GdNi2Si2 (I4/mmm): calculated and measured properties

Lattice constant c. Calculations give 9.474 Å with PBEsol. Measurements give 9.583 Å (polycrystal, 20 K, neutron powder diffraction).

Lattice constant a. Calculations give 3.944 Å with PBEsol. Measurements give 3.973 Å (polycrystal, 20 K, neutron powder diffraction).